When the Ag-Cu-Sn compound Ag₃Cu₃Sn₂ [Pmm2] (-3% biaxial (001) strain at constant perpendicular cell length) is calculated with PBEsol, the strain energy per atom is 25.15 meV/atom and the avg. in-plane stress (+ = tension) is -9.019 GPa.

We ran PBE+D3(BJ) on BiSbSeTe₂ [Cm] and found that its energy difference ΔE with respect to the C2/m arrangement having 56% dissimilar-atom pairs is 1.240 meV/atom.

In experiments on unstrained MnTe (NiAs type, P63/mmc), the ordered moment is 5 μB (for Mn). We ran LDA on the manganese telluride MnTe [Cmcm] (under uniaxial strain of +2.4% in the [010] direction) and found that its electronic density of states near the Fermi level (within about 0.4 eV) is 0.865 states/eV per atom and its maximum local spin moment is 3.308 μ_B.

When the lanthanum vanadium oxide La₄V₆O₁₉ [C2] is calculated with PBE+U, the maximum local spin moment is 0.970 μ_B.

When the tantalum carbide TaC [P6̄m2] (with the lattice vectors of TaN) is calculated with r²SCAN+rVV10, the electronic density of states near the Fermi level (within about 0.2 eV) is 0.724 states/eV per atom and the mean magnitude of the group velocity on the Fermi surface is 4.158 10⁵ m/s.

We ran MACE-MPA-0 (machine-learned potential) on the chromium manganese telluride CrMn₃Te₄ [C2/m] and found that its volume is 23.6 A^3/atom.

When ordered RuGe₀.₇₅Si₀.₂₅ [R3] (+2% equibiaxial strain in (0001)) is calculated with PBE, the volume is 14.7 A^3/atom.

We ran r²SCAN on the cesium lanthanum vanadium oxide CsLaVO₄ [P4/nmm] and found that its maximum local spin moment is 0.950 μ_B.

We ran PET-MAD-S 1.6 (machine-learned potential) on the titanium palladium silicide Ti₃PdSi₄ [Pm] (-2% equibiaxial strain in (001)) and found that its volume is 14.6 A^3/atom.

When unstrained LiNbO3 (R3c) is measured, the density is 4.64 g/cm³ (298 K). We ran PBEsol on LiNbO3 [C2/m] (+0.8% uniaxial strain along [100]) and found that its a-axis lattice constant is 5.059 angstrom, its unit-cell parameter b is 9.589 angstrom, its c-axis length is 5.041 angstrom, its calculated density is 4.108 g/cm3, its nearest-neighbor distance averaged over all atoms is 1.970 angstrom and its distance from lithium to the closest atom in its first coordination shell is 2.038 angstrom.

When the Mn-Co-Ni compound MnCoNi₆ [Pmm2] (under uniaxial strain of +3% in the [001] direction) is calculated with PBE, the volume is 11.3 A^3/atom.

When Cs₂SiSe₃ [C2/m] is calculated with PBE+D3(BJ), the mh* (harmonic average over directions) is 1.461 m_e.

When a two-dimensional (2D) nanosheet of ordered Hf₀.₅Zr₀.₅Si₀.₅Ge₀.₅Te₄ (uniaxially strained by +1% along a shortest lattice vector) is calculated with optB88-vdW, the calculated energy band gap is 0.89 eV.

We ran MACE-MPA-0 (machine-learned potential) on the Fe-Co-Pd-Ni compound Fe₃CoPd₃Ni₅ [Pmm2] and found that its bulk modulus K is 185 GPa.

When ordered W₀.₅Mo₀.₅ [Cmme] (-1.6% equibiaxial strain in (001)) is calculated with r²SCAN (remark: doubtful), the strain energy per atom is 12.85 meV/atom.

When ordered Zr₀.₅Ti₀.₅Si₂ [C2/m] (-1.6% equibiaxial strain in (100)) is calculated with PET-MAD-S 1.6 (machine-learned potential), the strain energy per atom is 7.579 meV/atom and the avg. in-plane stress (+ = tension) is -5.014 GPa.

When Li₂SnBr₄Cl₂ [I4/mmm] is calculated with HSE06, the calculated minimum direct band gap is 2.602 eV.

When ordered Ge₁.₅Si₁.₅N₄ [Imm2] (under uniaxial strain of -3% in the [100] direction) is calculated with optB86b-vdW, the calculated energy band gap is 2.25 eV.

When InGaNSb [Cm] is calculated with optB86b-vdW (remark: doubtful), the electronic density of states near the Fermi level (within about 0.2 eV) is 0.256 states/eV per atom.

In the lab, unstrained ZnSiO3 (C2/c) shows a volume of 11.05 Å³/atom (diffraction). When ZnSiO3 [Imm2] (+1.2% uniaxial strain along [100]) is calculated with PBEsol, the volume is 8.8 A^3/atom.

When a two-dimensional (2D) nanosheet of lead sulfide PbS is calculated with PBE, the calculated energy band gap is 1.67 eV.

We ran r²SCAN on the zirconium tungsten titanium carbide ZrWTi₂C₄ [R3̄m] (+3% equibiaxial strain in (0001)) and found that its volume is 11.3 A^3/atom.

When Au (Fm-3m) is measured, the shear modulus is 27 GPa (approximate value), the Young's modulus is 78 GPa (fcc), the C11 is 186 GPa (fcc, single crystal, 298 K) and the C12 is 166 GPa (single crystal). We ran LDA on Au and found that its electronic density of states near the Fermi level (within about 0.2 eV) is 0.280 states/eV per atom, its mean magnitude of the group velocity on the Fermi surface is 13.46 10⁵ m/s, its Hill-averaged shear modulus GH is 25.57 GPa, its isotropic Young's modulus in the Voigt–Reuss–Hill (VRH) scheme is 73.53 GPa, its C11 is 215.4 GPa and its C12 is 187.4 GPa.

We ran PBEsol on the zirconium niobium tantalum silicide ZrNbTa₂Si₄ [Pmmm] (6 GPa) and found that its a-axis lattice constant is 3.578 angstrom, its unit-cell parameter b is 4.585 angstrom, its c-axis length is 7.503 angstrom, its calculated density is 8.883 g/cm3, its nearest-neighbor distance averaged over all atoms is 2.581 angstrom and its distance from silicon to the closest atom in its first coordination shell is 2.561 angstrom.

When ordered NaAgSe₀.₅Te₀.₂₅S₀.₂₅ [I4mm] is calculated with LDA, the volume is 20.6 A^3/atom.

We ran PW91 on the cerium gold silicide CeAu₄Si₂ [Cmmm] and found that its calculated energy band gap is 0.00 eV.

When CO2 (solid, Pa-3) is measured, the density is 1.563 g/cm³ (dry ice). When CO₂ [P2₁3] is calculated with PBEsol, the calculated density is 2.144 g/cm3, the nearest-neighbor distance averaged over all atoms is 1.254 angstrom, the a-axis lattice constant is 6.484 angstrom and the average C-site bond length (4 nearest neighbors) is 1.520 angstrom.

We ran LDA on Mg2CdCuO4 [P4mm] (remark: doubtful) and found that its electronic density of states near the Fermi level (within about 0.2 eV) is 0.111 states/eV per atom.

When the Sc-Ag-Cu compound Sc₂AgCu [P4mm] is calculated with PBEsol, the calculated density is 5.924 g/cm3, the nearest-neighbor distance averaged over all atoms is 2.778 angstrom, the a-axis lattice constant is 3.360 angstrom, the c-axis length is 6.486 angstrom and the average Sc-site bond length (14 nearest neighbors) is 3.135 angstrom.

We ran r²SCAN on a sheet of HfTiSe4 (+4% uniaxial strain along a shortest lattice vector, other dimensions held) and found that its valence band maximum below the vacuum level is 5.66 eV.

We ran PBE on the strontium iron arsenide Sr₁₄Fe₃As₁₂ [R3] and found that its maximum local spin moment is 3.120 μ_B.

When ordered In₀.₂₅Ga₀.₂₅Al₀.₅Sb [P1] (P1 site ordering, fraction of unlike pairs = 58%) is calculated with PBEsol, the mh* (harmonic average over directions) is 0.087 m_e and the energy difference ΔE with respect to the Cm arrangement having 46% dissimilar-atom pairs is -0.448 meV/atom.